V₅Mo₃ in P4/mmm, no. 123, +2.4% [001] uniaxial strain, lateral dimensions fixed; optB86b-vdW; density of states within about 0.2 eV of the Fermi level: 1.095 states/eV per atom
K2PdHg2Cl8 in C2/m, +3% biaxial strain in the (100) plane, other dimensions held; sX-LDA; calculated smallest direct gap: 3.451 eV
Ca₄PbO₅ in I4, no. 79; HSE; calculated smallest direct gap: 3.494 eV
CdClI in P2₁/m, no. 11, +3.6% [001] uniaxial strain, lateral dimensions fixed; DFT-LDA; mean electron effective mass: 0.30 electron masses
MnFe₂Ni₅ in Cmmm, no. 65; LDA (VWN); density of states within about 0.2 eV of the Fermi level: 1.067 states/eV per atom; spin polarisation near the Fermi level: -6.78 %; largest spin moment on one atom: 2.572 μB
NpRh₂Ge₂ in I4/mmm, no. 139, uniaxially strained by +1.5% along [001]; GGA-PBEsol; volume: 17 Å³ per atom
Zr4SnC2Se in P-6m2; SevenNet-l3i5 (machine-learned potential); lowest optical phonon at the zone centre (negative if imaginary): 66.52 cm⁻¹
ZrTa₄Mo in Amm2, no. 38; MACE-MPA-0 (machine-learned potential); bulk modulus: 173 GPa
MoFeIr₂ in P4/mmm, no. 123, uniaxially strained by +1.2% along [001]; r²SCAN; density of states within about 0.2 eV of the Fermi level: 0.630 states/eV per atom; mean Fermi velocity: 4.341 10⁵ m/s; energy relative to the unstrained cell: 2.600 meV/atom; uniaxial stress, positive in tension: 5.160 GPa
Ba₂MgSeO₆ in Fm3̄m, no. 225, (001) biaxial strain, ε = -1.2%; r²SCAN; calculated band gap: 1.5 eV
MnFe2Si in Fm-3m; PET-OMat-S (machine-learned potential); volume: 11 Å³ per atom [lab value: volume 10.92 Å³/atom (diffraction)]
TiSi₄C₅ in R3m, no. 160; r²SCAN; density: 3.362 g/cm³; mean distance to the nearest neighbour: 1.899 Å; lattice constant a: 3.125 Å; lattice constant c: 38.58 Å; mean distance from the Ti site to its 4 nearest neighbours: 1.997 Å
Sn₂Cd₃SeTe₄ in Cm, no. 8; r²SCAN; volume: 36 Å³ per atom
Pb₆STe₅ in C2/m, no. 12, (010) biaxial strain, ε = +1%; HSE; calculated smallest direct gap: 1.169 eV
VFe₅Al₂ in R3̄m, no. 166; HSE (remark: doubtful: the run may have ended in a false, metastable or unconverged electronic or spin state); net magnetic moment: 0.7 μB per atom
P₂Te₃ in P3̄m1, no. 164, in the unit cell of As₂Te₃; vdW-DF2; bulk modulus: 13 GPa
C6H10Br2HgN2S4 in P-1, at 6 GPa; DD-PBE0; calculated smallest direct gap: 4.367 eV
NbBi₆O₁₂ in R3̄, no. 148; DFT-LDA; density of states within about 0.4 eV of the Fermi level: 0.436 states/eV per atom
C₂₀H₁₂Cl₂N₄O₄ in Cc, no. 9; r2SCAN+D3(BJ); hole mass (harmonic mean over directions): 5.655 m_e
BaAl₂PbO₆ in R3̄, no. 148; r²SCAN; volume: 15 Å³ per atom
RhSeBr in P3m1, no. 156; rev-vdW-DF2; calculated smallest direct gap: 1.099 eV
HfZrTi₂Si₈ in Pm, no. 6, (100) biaxial strain, ε = +1.6%; r²SCAN; volume: 16 Å³ per atom
La3Cd2Sn4 in C2/m; HSE; formation energy: -0.7 eV per atom
Cs₂MoI₃Br₃ in P3̄m1, no. 164; r2SCAN+rVV10; density of states within about 0.4 eV of the Fermi level: 0.481 states/eV per atom; spin polarisation near the Fermi level: 76.44 %; largest spin moment on one atom: 1.939 μB
C₂HgN₂Se₂ in P2₁/c, no. 14, uniaxially strained by -2% along [010]; rVV10; hole mass (harmonic mean over directions): 1.194 m_e; energy relative to the unstrained cell: 0.349 meV/atom; uniaxial stress, positive in tension: -0.267 GPa
PtLi₈ in I4/mmm, no. 139, (001) biaxial strain, ε = -3.6%; r²SCAN; calculated band gap: 0.0 eV
C₁₈H₁₂F₄ in P1̄, no. 2; rVV10 (remark: doubtful: the cell isn't fully relaxed); hole mass (harmonic mean over directions): 0.576 m_e
CrS in P63/mmc; GGA-PBEsol; net magnetic moment: 0.0 μB per atom
Hf₂MnCo₃ in R3̄m, no. 166; PET-OMat-S (machine-learned potential); elastic constant C44: 56.76 GPa; Poisson's ratio (Hill average): 0.315; longitudinal speed of sound in a polycrystal: 4.654 km/s; transverse speed of sound in a polycrystal: 2.421 km/s; elastic Debye temperature: 336.9 K
YSc₂GaN₄ in P1, no. 1, P1 ordered phase, 54% dissimilar pairs; r²SCAN; hole mass (harmonic mean over directions): 0.523 m_e; energy relative to the Cm order with 54% unlike pairs: 18.60 meV/atom
Pb6Ge3Si5 in R3m; r²SCAN; volume: 29 Å³ per atom
H4GeNCl3 in R3; HSE; calculated smallest direct gap: 2.966 eV